AlGaB4 in Immm | DFT-PBEsol | density of states within about 0.2 eV of the Fermi level 0.135 states/eV per atom
CuLa2N3 in Immm, No. 71, (100)-plane biaxial strain: +2.4% | DFT (LDA) | net moment 0.00 μB/atom
FePd3Pt4 in P4/mmm, No. 123, lattice parameters set to Mn3FePt4 values | DFT-PBEsol | transverse speed of sound in a polycrystal 2.062 km/s | elastic Debye temperature 286.6 K
YbBr2 in P-3m1 | MACE-MPA-0+D3(BJ) (machine-learned potential) | volume 31.7 Å³/atom; vs expt.: YbBr2 (Pnnm): volume 33.46 Å³/atom (diffraction)